Simulation summary

| Crystal | Space group | Case | measured | Functional | Remark | Result |
|---|---|---|---|---|---|---|
| CsRbK2OI2 | I4mm | neutral Cs-on-Rb antisite (Cs_Rb), 35-atom supercell, referenced to the pure elements | - | SevenNet-0 (machine-learned potential) | - | ΔE_f -0.07 eV |
| Li2CaHfF8 | I-4 | neutral H interstitial (H_i), 24 atoms per supercell | - | LDA | - | total spin magnetic moment of the cell 1 μ_B |
| TaSn2 | Fddd | - | - | HSE06 | - | density of states N(E) averaged over approximately E_F ± 0.4 eV 0.406 states/eV per atom |
| VCr3 | P4/mmm | - | - | PBEsol | - | density of states N(E) averaged over approximately E_F ± 0.4 eV 0.608 states/eV per atom |
| CuTa2O6 (100) | P-1 | film thickness 3.6 Å | - | r2SCAN+rVV10 | not the ground state | highest spin moment of any atom 0.685 μ_B |
| Mg3La4Sc (110) | P4/mmm | film thickness 5.5 Å | - | HSE06 | doubtful: the cells may differ in a second way, such as a distortion that only some of them made, so their differences needn't come from the stated change | work function 2.82 eV |
| Fe3PtNi2 | P4/mmm | (110) surface, 7.3 Å film | - | r2SCAN | doubtful | electron spin polarization in an energy window around E_F -65.47 % |
| TaRuRh2 | P4/mmm | neutral Ru-on-Ta antisite (Ru_Ta), 32 atoms per supercell | - | r2SCAN | - | average nearest-neighbor outward relaxation at the defect site -0.039 Å; maximum host-atom displacement 0.043 Å |
| RbTlI2 | R-3m | - | - | HSE06 | - | volume 48.3 Å³ per atom |
| Sc3Pt3CuGe2 (10-10) | P-62m | film thickness 5.7 Å | - | r2SCAN | - | density of states N(E) averaged over approximately E_F ± 0.2 eV 0.681 states/eV per atom |
| Y2Rh5P2 | P4/mmm | neutral H interstitial (H_i), 36 atoms per supercell | - | r2SCAN | - | maximum host-atom displacement 0.106 Å |
| rhombohedral double perovskite Ba2BiTaO6 | - | Ge dopant on a Ta site (Ge_Ta), 1 of 4 replaced | Ba2BiTaO6 (R-3): band gap 3.2 eV (film, 40 nm, optical absorption) | r2SCAN | - | calculated largest energy gap near the Fermi level 1.897 eV; calculated energy gap between occupied and unoccupied states 0.000 eV |
| RuCoCu2Al5 (010) | Imm2 | film thickness 18.5 Å | - | r2SCAN | - | magnetic moment per atom 0.21 Bohr magnetons per atom |
| YSc2Al | P4/mmm | neutral Al-on-Sc antisite (Al_Sc), 32 atoms per supercell | - | r2SCAN+rVV10 | - | density of states N(E) averaged over approximately E_F ± 0.4 eV 1.093 states/eV per atom |
| CuF3 | - | free-standing 2D crystal | - | HSE06 | - | calculated largest energy gap near the Fermi level 3.781 eV; highest spin moment of any atom 1.284 μ_B |
| Pd2Te3 | R-3c | S substituting for Te, 1 in 18 | - | HSE12s | - | density of states N(E) averaged over approximately E_F ± 0.4 eV 0.437 states/eV per atom |
| Mg3Y4Bi | R-3m | - | - | PET-OMAD-S (machine-learned potential) | - | bulk modulus B 46 GPa |
| Ag2GeTe3 (010) | Cc | film thickness 13.3 Å | - | r2SCAN | - | surface energy σ 0.28 J m-2 |
| CuPbAsO4 | P-1 | (010) surface, 11.4 Å film | - | r2SCAN | - | ionization potential 5.65 eV |
| SnAl4O7 | Pmn21 | S substituting for O (site 4 of 4), 1 in 28 | - | MACE-MPA-0 (machine-learned potential) | - | ΔE_sub 4.10 eV |
| Ta2Ti6Si5Ge3 | Pm | Mo dopant on a Ta site (Mo_Ta) (next to 3 Ge, 5 Si, 2 Ta and 2 Ti), 1 of 4 replaced | - | r2SCAN+SOC | - | density of states N(E) averaged over approximately E_F ± 0.4 eV 0.551 states/eV per atom |
| Zr2Br3Cl3 | P-62m | neutral Zr-on-Br antisite, 24-atom cell | - | HSE06+D3(BJ) | - | calculated largest energy gap near the Fermi level 0.371 eV; calculated energy gap between occupied and unoccupied states 0.000 eV |
| Sr2Sc2Ag2TeSe5 | Cm | - | - | PBEsol | - | calculated band gap E_g 0.59 eV |
| ZnHgIn8Sb8Se2 | Cm | - | - | HSE06 | doubtful: it includes the strain energy of another functional's geometry | energy of mixing ΔE_mix (reference states: HgIn4Sb4Se and ZnIn4Sb4Se, both in space group R3m) -3.436 meV per atom |
| CoPTe | P213 | (001) surface, 8.6 Å film | - | r2SCAN | - | E_vac − E_CBM 4.67 eV |
| HfS3 | P21/m | - | a = 5.114, b = 3.608, c = 8.974 Å (monoclinic ZrSe3-type, powder XRD, on the paper's own axes) | r2SCAN+rVV10 | - | a-axis length 5.105 Å; b 3.596 Å; unit cell dimension c 8.982 Å |
| L12 TaCo3 (311) | - | film thickness 5.4 Å | - | r2SCAN | - | magnetic moment per atom 0.74 Bohr magnetons per atom |
| Rh3Ni (110) | Pmmm | film thickness 6.5 Å | - | r2SCAN | - | magnetic moment per atom 0.79 Bohr magnetons per atom |
| Ti2Pd3 | C2/m | Ag dopant on a Ti site (Ag_Ti), 1 of 12 replaced | - | HSE06 | doubtful | ΔE_sub 0.89 eV |
| Ca6Ag16N | Im-3m | Cd dopant on a Ca site (Cd_Ca), 1 of 12 replaced | - | HSE12s | - | density of states N(E) averaged over approximately E_F ± 0.4 eV 0.312 states/eV per atom |
| ordered Hg0.5Zn0.5S (010) | Pna2_1 | film thickness 7.9 Å | - | HSE06 | - | E_vac − E_CBM 3.98 eV |
| MnIr5 (010) | Cmmm | film thickness 11.4 Å | - | HSE06 | doubtful: it includes the strain energy of another functional's geometry | surface energy σ 3.24 J m-2 |